Simulation summary

GaYN2 [P-4m2]
functional: GW (G0W0 from PBE)
calculated minimum direct band gap: 2.604 eV

c-BP, -1.5% (111) biaxial strain
functional: PBE0
calculated minimum direct band gap: 4.860 eV
observed: BP (F-43m): smallest direct gap 4.25 eV (film, photo- and electroreflectance)

K4ZnAs2 [R-3m], at 0.5 GPa
functional: DFT-PBEsol
calculated minimum direct band gap: 0.910 eV

rutile SnO2, external pressure of 6 GPa
functional: GLLB-SC
calculated minimum direct band gap: 3.412 eV
observed: SnO2 (rutile, P42/mnm) at ambient pressure: band gap 3.5 eV

cuprite-type Ag2O, external pressure of 12 GPa
functional: r2SCANh
calculated minimum direct band gap: 1.179 eV
observed: Ag2O (Pn-3m) at ambient pressure: band gap 1.2 eV (300 K)

Li3As [P63/mmc]
functional: GW (G0W0 from PBE)
calculated minimum direct band gap: 2.633 eV

SrAlGeH [P3m1], +2% (0001) biaxial strain
functional: GLLB-SC
calculated minimum direct band gap: 1.845 eV

2H-Si0.5Ge0.5, -1.6% (0001) biaxial strain
functional: GW (G0W0 from PBE)
calculated minimum direct band gap: 1.394 eV

B3 BeTe, external pressure of 6 GPa
functional: LAK
calculated minimum direct band gap: 3.966 eV
observed: BeTe (zinc blende, F-43m) at ambient pressure: smallest direct gap 4.1 eV (300 K, optical reflection)

ordered In0.5Al0.5P [P3m1]
functional: GW (G0W0 from PBE)
calculated minimum direct band gap: 2.421 eV
observed: In0.5Al0.5P (zincblende random alloy, F-43m): smallest direct gap 2.6 eV (film, low-temperature optical absorption)

ordered AlP0.5Sb0.5 [P-4m2]
functional: PBE0
calculated minimum direct band gap: 1.897 eV

TlCl [Fm-3m]
functional: WC
calculated minimum direct band gap: 2.082 eV
observed: TlCl (Pm-3m): smallest direct gap 3.42 eV